formula & space group & system & theory & remark & result & lab value \\
\hline
ScGe2 & Cmcm & (001)-oriented surface, slab thickness = 7.6 Å & HSE06 hybrid DFT & - & DOS within ~0.2 eV of EF 0.413 states/eV per atom & - \\
MgZn5Se4Te2 & P31m & (10-10)-oriented surface, slab thickness = 12.4 Å & HSE06 hybrid DFT & - & theoretical electronic band gap 2.84 eV & - \\
BaLa2Co & P-3m1 & (11-20) surface, 10.1 Å film & DFT-LDA & doubtful: it includes the strain energy of another functional's geometry & γ_surf 0.82 J m-2 & - \\
FePt2Ni & I-4m2 & (100)-oriented surface, slab thickness = 7.4 Å & r2SCAN+rVV10 & - & γ_surf 2.58 J m-2 & - \\
alpha-TeO2 & - & ruthenium substitutional on tellurium, 1 of 8 replaced & r2SCAN+rVV10 & doubtful: differences from other cells or methods may come from unequal k-meshes, smearings or other settings & largest on-site spin moment 1.262 μ_B & - \\
VRu4Si3 & P4/mmm & neutral silicon vacancy (site 1 of 3), 32 atoms/cell & r2SCAN meta-GGA & - & DOS within ~0.4 eV of EF 0.307 states/eV per atom; total spin magnetic moment of the cell 0.000 μ_B; largest on-site spin moment 0.000 μ_B & - \\
RbK3Na2As2 & P3m1 & - & r2SCAN+rVV10 & - & directionally averaged hole effective mass (harmonic mean) 0.934 m_0 & - \\
Pt2Ag & P2_1/m & (100)-oriented surface, slab thickness = 8.1 Å & DFT (PBEsol) & - & work function Φ 4.95 eV & - \\
Y4ZnSe3 & I4/mmm & neutral zinc vacancy, 32 atoms/cell & HSE06 hybrid DFT & - & DOS within ~0.4 eV of EF 0.358 states/eV per atom & - \\
Ni3AgCu2Sn2 & P-4m2 & neutral silver antisite on the copper site, 32 atoms/cell & v2-sregTM & - & DOS within ~0.4 eV of EF 0.509 states/eV per atom & - \\
FeCo3Pd3 & Imm2 & (010)-oriented surface, slab thickness = 3.5 Å & r2SCAN meta-GGA & - & γ_surf 1.99 J m-2 & - \\
Y2Sc3In2N7 & I4mm & - & TASK & - & theoretical largest Eg near the Fermi energy 1.046 eV; theoretical gap between the highest occupied and lowest unoccupied levels 1.046 eV & - \\
wolframite-type MgWO4 & P2/c & (001)-oriented surface, slab thickness = 4.9 Å & LAK & - & electron affinity (EA) 3.10 eV & - \\
LiRuBi2O6 & P2_1/c & neutral bismuth antisite on the lithium site, 40-atom supercell, referenced to the pure elements & MACE-MPA-0+D3(BJ) (machine-learned potential) & not the ground state & formation energy E_f 2.52 eV & - \\
InGaS3 & P6_1 & niobium substitutional on indium, 1 of 6 replaced & DD-RSH-CAM & - & theoretical largest Eg near the Fermi energy 2.256 eV; theoretical gap between the highest occupied and lowest unoccupied levels 2.256 eV; total spin magnetic moment of the cell 2 μ_B; largest on-site spin moment 1.308 μ_B & undoped InGaS3 (P61): band gap = 2.73 eV (imaging spectroscopic ellipsometry) \\
rock-salt ZnO & - & yttrium substitutional on zinc, 6.25% Y-doped & HSE06 hybrid DFT & - & theoretical largest Eg near the Fermi energy 2.359 eV; theoretical gap between the highest occupied and lowest unoccupied levels 0.000 eV & undoped ZnO (phase not stated): band gap = 3.37 eV (bulk literature value) \\
ZrTa2SiC4 & P3m1 & (11-20) surface, 8.4 Å film & HISS+SOC & - & theoretical electronic band gap 0.00 eV & - \\
SrGaAlSe4 & P4/nbm & - & HSE06 hybrid DFT & - & theoretical smallest direct gap 3.053 eV & - \\
GeSi5 & P2_1/m & (010)-oriented surface, H-terminated 7.7 Å slab & DFT-LDA & - & electron affinity (EA) 3.67 eV & - \\
Ag2Cu2In & R-3m & (10-11)-oriented surface, slab thickness = 7.5 Å & r2SCAN+D3(BJ)-ATM & doubtful & DOS within ~0.2 eV of EF 0.332 states/eV per atom & - \\
Si2Te3 & - & nanosheet & r2SCAN meta-GGA & - & DOS within ~0.4 eV of EF 0.334 states/eV per atom & - \\
GaAl2PSb2 & Imm2 & - & r2SCAN+SOC & - & theoretical smallest direct gap 0.831 eV & - \\
ordered AlP0.5As0.5 & I-42d & (110)-oriented surface, slab thickness = 7.9 Å & HISS & - & E_vac − E_VBM 6.38 eV & - \\
V3WAl2C2 & P3m1 & - & r2SCAN+SOC & - & theoretical electronic band gap 0.00 eV & - \\
Mg2YCu2Ge2 & R-3m & (11-20) surface, 6.3 Å film & DFT (PBEsol) & doubtful: the cells may differ in a second way, such as a distortion that only some of them made, so their differences needn't come from the stated change & γ_surf 1.23 J m-2 & - \\
RuNi3Al4 & P4/mmm & (110)-oriented surface, slab thickness = 10.4 Å & r2SCAN+rVV10 & - & DOS within ~0.2 eV of EF 0.403 states/eV per atom & - \\
Sc2AuAg3 & P4mm & gallium substitutional on gold, 1 of 4 replaced & r2SCAN+SOC & - & DOS within ~0.4 eV of EF 0.305 states/eV per atom & - \\
ordered Ga0.25Al0.75P0.5As0.5 & P3m1 & neutral aluminum antisite on the phosphorus site (next to 4 Al), 32 atoms/cell & r2SCAN meta-GGA & - & theoretical largest Eg near the Fermi energy 0.654 eV; theoretical gap between the highest occupied and lowest unoccupied levels 0.000 eV & - \\
Al7P2As3Sb2 & R3m & silicon substitutional on phosphorus (site 2 of 2), 1 of 8 replaced & r2SCAN meta-GGA & - & ΔE_sub 1.96 eV & - \\
In2Sb4Se4Te5 & Cm & nanosheet, 2-layer & r2SCAN+D3(BJ)-ATM & - & electron affinity (EA) 4.83 eV & - \\
Co2PtCu5 & Cmmm & - & HSE06 hybrid DFT & doubtful: the cells may be in different spin or electronic states, so their differences needn't come from the stated change & DOS within ~0.4 eV of EF 0.241 states/eV per atom; DOS spin polarization near EF -14.59 %; largest on-site spin moment 2.368 μ_B & - \\
V4W3Mn & P4/mmm & (110) surface, 6.4 Å film & HSE06 hybrid DFT & - & work function Φ 4.97 eV & - \\